Computed values

When GeO2 (P42/mnm) is measured, the formation enthalpy is -580.1 kJ/mol, or -2.004 eV/atom (298.15 K).
Q: What does PBEsol+D3(BJ) give for rutile germanium oxide (remark: doubtful: it includes the strain energy of another functional's geometry)?
A: The formation energy is -1.86 eV per atom.

Q: What does GGA-PBE give for TiSnSrBaO6 in Pmm2?
A: The formation energy is -2.65 eV per atom.

Q: What does GGA-PBE give for a (010)-oriented surface of Al2Au2EuK in Cm (4.9 Å thick film)?
A: The mean distance to the nearest neighbour is 2.795 Å, the distance between the film's outermost nuclei is 4.780 Å and the shortest distance between two atoms is 2.510 Å.

Experimentally, CsBr (Pm-3m) has an ionisation energy of 7.29 eV (photoelectric threshold).
Q: What does GGA-PBEsol give for a (001)-oriented surface of rocksalt cesium bromide in Fm-3m (3.6 Å thick film)?
A: The ionization potential is 5.54 eV.

Task: estimate the GGA-PBEsol result for aluminum-site lead (next to 2 Ag and 10 Al) in Al6Ag in C2/m (x_Pb = 4.17%).
Answer: lattice constant a 9.208 Å, lattice constant b 4.080 Å, lattice constant c 6.371 Å, mean distance from the doped site to its 12 nearest neighbours 3.010 Å and change in volume per atom 3.500 %

Task: estimate the r2SCAN+D3(BJ) result for Hf2ZrS4TeSe in Cm.
Answer: shear modulus (Hill average) 21.88 GPa, Young's modulus (Hill average) 53.20 GPa, highest zone-centre vibration of the computed cell 316.1 cm⁻¹, energy of mixing from Hf2ZrS4Se2 and Hf2ZrS4Te2 in the C2/m structure 3.281 meV/atom and Poisson's ratio (Hill average) 0.216

Task: estimate the r2SCAN+D3(BJ) result for selenium-site antimony (site 1 of 2) in ordered WS1.5Se0.5 in P3m1 (site fraction 1/6).
Answer: net spin moment of the cell 0.915 μB and largest spin moment on one atom 0.126 μB

Task: estimate the r2SCAN meta-GGA result for a (110)-oriented surface of SnHfO4 in I41/amd (9.6 Å thick film).
Answer: electron affinity 4.89 eV